cubic perovskite barium zirconate, Pd$_{\mathrm{Zr}}$, 1 out of 8 by r²SCAN0 → calculated largest spacing between adjacent energy levels near the Fermi level 3.777 eV, calculated energy of the lowest unoccupied state relative to the highest occupied state 3.777 eV; vs experimental value: undoped BaZrO3 (Pm-3m): band gap 5.1 eV (powder, UV-vis diffuse reflectance)
MnZnSiO$_5$ (P-1, triclinic), Vac$_{\mathrm{Si}}^{×}$, 32-atom simulation cell by DFT-HSE06 (remark: not the ground state; doubtful) → calculated largest spacing between adjacent energy levels near the Fermi level 1.234 eV, calculated energy of the lowest unoccupied state relative to the highest occupied state 1.234 eV, total spin magnetic moment of the cell 8 Bohr magnetons, largest single-site spin moment (m$_{max}$) 2.559 Bohr magnetons
BeHgZn2Te4 (beryllium mercury zinc telluride) (No. 82), Ga at the Zn position (Ga_Zn) (site 2 of 2), 1 in 10 by DFT-PBEsol (remark: doubtful: the cell may not be fully relaxed) → calculated largest spacing between adjacent energy levels near the Fermi level 0.906 eV
Cd3Zn3S4Se2 (P1), neutral Se interstitial, 36-atom cell by r²SCAN+rVV10 → calculated largest spacing between adjacent energy levels near the Fermi level 1.385 eV, calculated energy of the lowest unoccupied state relative to the highest occupied state 1.385 eV
Al$_2$BP$_2$As (I-4m2, tetragonal) by DFT-r2SCAN → calculated largest spacing between adjacent energy levels near the Fermi level 1.016 eV, calculated energy of the lowest unoccupied state relative to the highest occupied state 1.016 eV
breyite (calcium metasilicate), H$_{\mathrm{O}}$ (site 1 of 9), 1 out of 36 by DFT-PBEsol → calculated largest spacing between adjacent energy levels near the Fermi level 4.754 eV, calculated energy of the lowest unoccupied state relative to the highest occupied state 0.000 eV
rubidium palladium oxide (Rb$_2$PdO$_2$) (Immm, orthorhombic), S$_{\mathrm{O}}$, 1 out of 14 by DD-RSH-CAM → calculated largest spacing between adjacent energy levels near the Fermi level 4.692 eV, calculated energy of the lowest unoccupied state relative to the highest occupied state 4.692 eV
orthorhombic copper germanate by HSEsol (remark: not the ground state) → calculated largest spacing between adjacent energy levels near the Fermi level 3.205 eV, calculated energy of the lowest unoccupied state relative to the highest occupied state 3.205 eV, largest single-site spin moment (m$_{max}$) 0.743 Bohr magnetons; vs experimental value: optical gap 3.5 eV (roughly, at an unstated temperature, from the absorption edge)
nickel bismuth fluoride (NiBi$_2$F$_8$), 2D form by HISS → calculated largest spacing between adjacent energy levels near the Fermi level 6.120 eV, calculated energy of the lowest unoccupied state relative to the highest occupied state 6.120 eV, largest single-site spin moment (m$_{max}$) 1.812 Bohr magnetons
chalcopyrite MgSiP2 (I-42d), Be substituting for Mg, 1 in 10 by DFT-PBEsol → calculated largest spacing between adjacent energy levels near the Fermi level 1.197 eV, calculated energy of the lowest unoccupied state relative to the highest occupied state 1.197 eV; vs experimental value: undoped MgSiP2 (chalcopyrite, I-42d): band gap 2.34 eV (UV-vis-NIR transmittance)
GeSiO$_4$ (Cmmm, orthorhombic) by HISS → calculated largest spacing between adjacent energy levels near the Fermi level 6.700 eV, calculated energy of the lowest unoccupied state relative to the highest occupied state 6.700 eV
Ge$_3$Si$_5$ (I-42m, tetragonal), As$_{\mathrm{Ge}}$ (site 1 of 2), 1 out of 24 by DFT-r2SCAN → calculated largest spacing between adjacent energy levels near the Fermi level 0.673 eV, calculated energy of the lowest unoccupied state relative to the highest occupied state 0.000 eV
calcium gallium oxide (Ca$_2$Ga$_2$O$_5$) (Ima2, orthorhombic), Co$_{\mathrm{Ga}}$ (4-fold site), 12.5% Co substitution by DFT-HSE06 → calculated largest spacing between adjacent energy levels near the Fermi level 3.249 eV, calculated energy of the lowest unoccupied state relative to the highest occupied state 3.249 eV, total spin magnetic moment of the cell 4 Bohr magnetons, largest single-site spin moment (m$_{max}$) 2.956 Bohr magnetons
In4GaAl2As7 (Cm), neutral As vacancy (site 1 of 7), 42-atom cell by DFT-HSE06 → calculated largest spacing between adjacent energy levels near the Fermi level 0.694 eV, calculated energy of the lowest unoccupied state relative to the highest occupied state 0.000 eV
HZO (HfZrO$_4$) (I4$_1$/a, tetragonal) by DFT (LDA) → calculated largest spacing between adjacent energy levels near the Fermi level 4.173 eV, calculated energy of the lowest unoccupied state relative to the highest occupied state 4.173 eV
SrGe$_2$I$_6$, 2D form by DFT-HSE06 → calculated largest spacing between adjacent energy levels near the Fermi level 3.084 eV, calculated energy of the lowest unoccupied state relative to the highest occupied state 3.084 eV